At the MS0 level, CdInGaGeN<sub>4</sub> [I-4, No. 82] (-2% uniaxial deformation along [100]) shows an average volume per atom of 13.1 Å^3/atom.

According to HSE06+D3(BJ), C<sub>4</sub>F<sub>12</sub>O<sub>5</sub>Sb<sub>2</sub> [C2/c, No. 15] (external pressure of 3 GPa) has an average volume per atom of 12.1 Å^3/atom. Experimentally, C4F12O5Sb2 (C2/c) at ambient pressure has a volume of 14.76 Å³/atom (diffraction).

According to WC, Zn<sub>2</sub>Cd<sub>2</sub>S<sub>3</sub>Se [Pmm2, No. 25] has an average volume per atom of 22.5 Å^3/atom.

At the GFN1-xTB (tight binding) level, SiSn [P3m1, No. 156] (-0.75% (0001) biaxial strain) shows an average volume per atom of 27.3 Å^3/atom.

According to DFT (PBEsol), TaAl [P4/mmm] has an average volume per atom of 16.4 Å^3/atom.

At the DFT (PBEsol) level, Ag<sub>5</sub>Te<sub>2</sub>Se [C2/c, No. 15] shows an average volume per atom of 24.6 Å^3/atom.

According to PET-OMat-S (machine-learned potential), FeAuSb4 [P2/m] (+3% biaxial strain in the (001) plane) has an average volume per atom of 24.7 Å^3/atom.

At the HSE06+D3(BJ) level, Zr<sub>2</sub>TaS<sub>5</sub>Te [Cm, No. 8] (+1% (001) biaxial strain) shows an average volume per atom of 21.8 Å^3/atom.